DFT results

When rhombohedral InAlN₂ (R3̄m) is calculated with PET-MAD-S 1.6 (machine-learned potential), the elastic constant C44 is 126.3 GPa, the Poisson's ratio (Hill average) is 0.253, the longitudinal speed of sound in a polycrystal is 7.695 km/s, the transverse speed of sound in a polycrystal is 4.428 km/s and the elastic Debye temperature is 671.3 K.
We ran MACE-MPA-0 (machine-learned potential) on trigonal Zn₃Cd₃S₅Se (P3m1) and found that its elastic constant C44 is 15.86 GPa, its Poisson's ratio (Hill average) is 0.336, its longitudinal speed of sound in a polycrystal is 4.216 km/s, its transverse speed of sound in a polycrystal is 2.096 km/s and its elastic Debye temperature is 243.8 K.
We ran PET-OMat-S (machine-learned potential) on Al2PBi (R3m) and found that its elastic constant C44 is 24.25 GPa.
We ran PBE on L12 Rh₃Ta and found that its elastic constant C44 is 188.8 GPa, its Poisson's ratio (Hill average) is 0.257, its longitudinal speed of sound in a polycrystal is 5.819 km/s, its transverse speed of sound in a polycrystal is 3.330 km/s and its elastic Debye temperature is 449.3 K.
When tetragonal In₄SbAs₂P (P4̄2m) is calculated with PBE (remark: doubtful), the elastic constant C44 is 25.47 GPa, the Poisson's ratio (Hill average) is 0.300, the Vickers hardness (empirical estimate) is 3.286 GPa, the longitudinal speed of sound in a polycrystal is 3.828 km/s, the transverse speed of sound in a polycrystal is 2.047 km/s and the elastic Debye temperature is 218.0 K.
We ran PET-MAD-S 1.6 (machine-learned potential) on Mg2CdZn3Te6 (P3m1) and found that its elastic constant C44 is 14.08 GPa.
We ran SevenNet-l3i5 (machine-learned potential) on trigonal Al₂LuScO₆ (P3̄m1) and found that its elastic constant C44 is 132.8 GPa.
We ran PET-OMAD-S (machine-learned potential) on ZnPbSe2 (R-3m) and found that its elastic constant C44 is 26.01 GPa, its Poisson's ratio (Hill average) is 0.353, its longitudinal speed of sound in a polycrystal is 3.372 km/s, its transverse speed of sound in a polycrystal is 1.606 km/s and its elastic Debye temperature is 189.4 K.
When tetragonal Bi₂Cd (I4₁22) is calculated with PET-MAD-S 1.6 (machine-learned potential), the elastic constant C44 is 16.75 GPa and the Poisson's ratio (Hill average) is 0.322.
When aluminium is calculated with LDA, the elastic constant C44 is 39.62 GPa. As measured, it has a C44 of 28.3 GPa (fcc, single crystal).
When trigonal NiRu₂ (P3̄m1) is calculated with MACE-MPA-0 (machine-learned potential), the elastic constant C44 is 100.9 GPa, the Poisson's ratio (Hill average) is 0.272, the longitudinal speed of sound in a polycrystal is 6.212 km/s, the transverse speed of sound in a polycrystal is 3.479 km/s and the elastic Debye temperature is 488.4 K.
We ran PET-MAD-S 1.6 (machine-learned potential) on rhombohedral lithium hexafluorobismuthate (R3̄) and found that its elastic constant C44 is 22.88 GPa, its Poisson's ratio (Hill average) is 0.118, its longitudinal speed of sound in a polycrystal is 3.071 km/s, its transverse speed of sound in a polycrystal is 2.021 km/s and its elastic Debye temperature is 279.0 K.
When hexagonal Co₃Hf₃GeSi₂ (P6̄2m) is calculated with SevenNet-0 (machine-learned potential), the elastic constant C44 is 71.72 GPa, the Poisson's ratio (Hill average) is 0.355, the longitudinal speed of sound in a polycrystal is 4.758 km/s, the transverse speed of sound in a polycrystal is 2.256 km/s and the elastic Debye temperature is 308.1 K.
When iridium is calculated with WC, the elastic constant C44 is 277.4 GPa, the Poisson's ratio (Hill average) is 0.240, the longitudinal speed of sound in a polycrystal is 5.577 km/s, the transverse speed of sound in a polycrystal is 3.263 km/s and the elastic Debye temperature is 444.9 K. As measured, it has a C44 of 256 GPa (single crystal, 300 K), a Poisson's ratio of 0.26, a longitudinal speed of sound of 5.38 km/s (298 K), a transverse speed of sound of 3050 m/s (fcc) and a Debye temperature of 425 K (A1).
We ran PET-OMat-S (machine-learned potential) on Fe6PtAg (P4/mmm) (remark: doubtful: it relaxed to a cell whose proportions differ from the given one's by over 8%) and found that its elastic constant C44 is 92.67 GPa, its Poisson's ratio (Hill average) is 0.340, its longitudinal speed of sound in a polycrystal is 4.383 km/s, its transverse speed of sound in a polycrystal is 2.159 km/s and its elastic Debye temperature is 305.6 K.
When tetragonal Ga₃PAs₂ (I4̄m2) is calculated with SevenNet-l3i5 (machine-learned potential), the elastic constant C44 is 42.47 GPa, the Poisson's ratio (Hill average) is 0.281, the Vickers hardness (empirical estimate) is 5.071 GPa, the longitudinal speed of sound in a polycrystal is 4.810 km/s, the transverse speed of sound in a polycrystal is 2.654 km/s and the elastic Debye temperature is 311.3 K.
When W3CrFe8 (P3m1) is calculated with SevenNet-0 (machine-learned potential), the elastic constant C44 is 63.39 GPa.
When Hf2Rh3Zn3 (P4mm) is calculated with PET-OMAD-S (machine-learned potential), the elastic constant C44 is 60.66 GPa.
We ran PET-MAD-S 1.6 (machine-learned potential) on hexagonal AlWN₂ (P6₃/mmc) and found that its elastic constant C44 is 151.5 GPa.
We ran PBEsol on B2 ruthenium monoaluminide (Pm3̄m) and found that its elastic constant C44 is 136.9 GPa, its Poisson's ratio (Hill average) is 0.279, its longitudinal speed of sound in a polycrystal is 6.804 km/s, its transverse speed of sound in a polycrystal is 3.770 km/s and its elastic Debye temperature is 528.7 K. When it is measured, the Poisson's ratio is 0.28 (polycrystal, experimental column of Table 8).
When tetragonal Ni₆CoMn (P4/mmm) is calculated with MEAM (force field), the elastic constant C44 is 109.8 GPa, the Poisson's ratio (Hill average) is 0.308, the longitudinal speed of sound in a polycrystal is 5.827 km/s, the transverse speed of sound in a polycrystal is 3.070 km/s and the elastic Debye temperature is 457.7 K.
We ran PBEsol on GaAl3As3Bi (R3m) and found that its elastic constant C44 is 27.99 GPa, its Poisson's ratio (Hill average) is 0.281, its longitudinal speed of sound in a polycrystal is 4.592 km/s, its transverse speed of sound in a polycrystal is 2.534 km/s and its elastic Debye temperature is 287.8 K.
We ran SevenNet-0 (machine-learned potential) on tetragonal ThSbSe (P4/nmm) and found that its elastic constant C44 is 19.74 GPa, its Poisson's ratio (Hill average) is 0.361, its longitudinal speed of sound in a polycrystal is 3.382 km/s, its transverse speed of sound in a polycrystal is 1.578 km/s and its elastic Debye temperature is 176.4 K.
We ran PET-OMat-S (machine-learned potential) on BiFeAl2O6 (R3) (remark: not the ground state) and found that its elastic constant C44 is 73.91 GPa, its Poisson's ratio (Hill average) is 0.276, its longitudinal speed of sound in a polycrystal is 6.554 km/s, its transverse speed of sound in a polycrystal is 3.647 km/s and its elastic Debye temperature is 551.1 K.
We ran PET-OMAD-S+D3(BJ) (machine-learned potential) on B3Al4NAs6 (R3m) and found that its elastic constant C44 is 30.31 GPa, its Poisson's ratio (Hill average) is 0.307, its longitudinal speed of sound in a polycrystal is 5.916 km/s, its transverse speed of sound in a polycrystal is 3.122 km/s and its elastic Debye temperature is 408.1 K.
We ran PET-OMat-S (machine-learned potential) on rhombohedral Co₃RuGeSi₃ (R3) and found that its elastic constant C44 is 95.75 GPa, its Poisson's ratio (Hill average) is 0.293, its longitudinal speed of sound in a polycrystal is 6.506 km/s, its transverse speed of sound in a polycrystal is 3.519 km/s and its elastic Debye temperature is 512.4 K.
We ran GFN1-xTB (tight binding) on GaAl2P3 (P3m1) and found that its elastic constant C44 is 32.23 GPa.
We ran MACE-MPA-0+D3(BJ) (machine-learned potential) on rhombohedral Nb₂LiRbO₆ (R3) and found that its elastic constant C44 is 11.46 GPa, its Poisson's ratio (Hill average) is 0.266, its longitudinal speed of sound in a polycrystal is 4.112 km/s, its transverse speed of sound in a polycrystal is 2.324 km/s and its elastic Debye temperature is 304.8 K.
When tetragonal NiNaCsF₄ (I4mm) is calculated with SevenNet-0 (machine-learned potential), the elastic constant C44 is 8.04 GPa.
We ran GFN1-xTB (tight binding) on In7P2As5 (R3m) and found that its elastic constant C44 is 13.57 GPa, its Poisson's ratio (Hill average) is 0.369, its Vickers hardness (empirical estimate) is 2.449 GPa, its longitudinal speed of sound in a polycrystal is 3.830 km/s, its transverse speed of sound in a polycrystal is 1.744 km/s and its elastic Debye temperature is 193.7 K.
We ran LDA on β-FeSe (P4/nmm) (remark: doubtful: the cells may be in different spin or electronic states, so their differences needn't come from the stated change) and found that its elastic constant C44 is 24.13 GPa.
When ilmenite-type manganese metatitanate is calculated with PBE, the elastic constant C44 is 45.70 GPa, the largest spin moment on one atom is 3.954 μB, the Poisson's ratio (Hill average) is 0.335, the longitudinal speed of sound in a polycrystal is 7.210 km/s, the transverse speed of sound in a polycrystal is 3.595 km/s and the elastic Debye temperature is 540.6 K. Experiment gives it an ordered moment of 4.6 μB (for Mn, neutron diffraction).